Calculated properties

[HSE06] Ca4Bi6O13 (Amm2, #38), at 10 GPa: computed minimum direct band gap = 2.837 eV; vs measured: Ca4Bi6O13 (Amm2) at ambient pressure: band gap 2.82 eV (powder, diffuse reflectance)
[LDA] KHS (P21/m, #11) (remark: doubtful: it relaxed to a cell whose proportions differ from the given one's by over 8%): computed minimum direct band gap = 3.196 eV
[evGW0@r²SCAN] SiC (P-6m2), -1% uniaxial strain along [0001]: computed minimum direct band gap = 2.813 eV; vs measured: unstrained SiC (3C, F-43m): smallest direct gap 6.0 eV (298 K)
[sX-LDA] AgZnInS3 (Cm, #8): computed minimum direct band gap = 1.318 eV
[r²SCAN+D3(BJ)] Mg2HfO4 (C2/m, #12), biaxially strained by -0.75% in the (100) plane: computed minimum direct band gap = 4.474 eV
[TPSS] AgCl (P63/mmc, #194): computed minimum direct band gap = 1.587 eV; vs measured: AgCl (Fm-3m): smallest direct gap 5.1 eV (roughly, at an unstated temperature, from the absorption edge)
[DD-r²SCANH] Mg3BeN2O (P4/mmm, #123): computed minimum direct band gap = 3.376 eV
[r²SCAN] MgSc2SnO6 (R3, #146), at 12 GPa: computed minimum direct band gap = 4.987 eV
[PBEsol+D3] RbLiZnO2 (I-4m2, #119): computed minimum direct band gap = 2.356 eV
[HSE06] Cs2NaLuCl6 double perovskite: computed minimum direct band gap = 6.748 eV
[optB88-vdW] Sc4In3GaO12 (P-1): computed minimum direct band gap = 3.212 eV
[GGA-PBEsol] CuPbAsO4 (P-1, #2), biaxially strained by -1.5% in the (001) plane: computed minimum direct band gap = 2.061 eV